Computed values

NiReCl₆ [#43] was studied in r2SCAN+rVV10, where its magnetization M equals 0.12 μ_B/atom.
ScPtAl [#62] was studied in GGA-PBE, where its formation energy equals -1.14 eV/atom.
TlInS₂ [#15] was studied in r²SCAN, where its ε_elec from r2SCAN equals 6.19. As measured, it has an electronic permittivity of 6.55 (in the basal plane, 300 K, Wemple-DiDomenico fit to the visible and near-infrared index).
Within HSEsol, Na₃AuS₂ [#167] is found to have a computed direct gap Eg^dir of 3.84 eV, a calculated density of 3.99 g cm⁻³ and a formation energy with respect to competing phases of -27 meV/atom.
K2NiBr6 [P4/mnc] was studied in HSE, where its computed direct gap Eg^dir equals 0.99 eV.
LiAlO₂ [#227] was studied in HSE, where its magnetization M equals 0.00 μ_B/atom.
Within r²SCAN, ZnAl3ZrN5 [R3m] is found to have a formation energy of -1.41 eV/atom.
Within GGA-PBE, Mn₃Rh₃GaSi₂ [#189] is found to have a computed band gap Eg of 0.00 eV.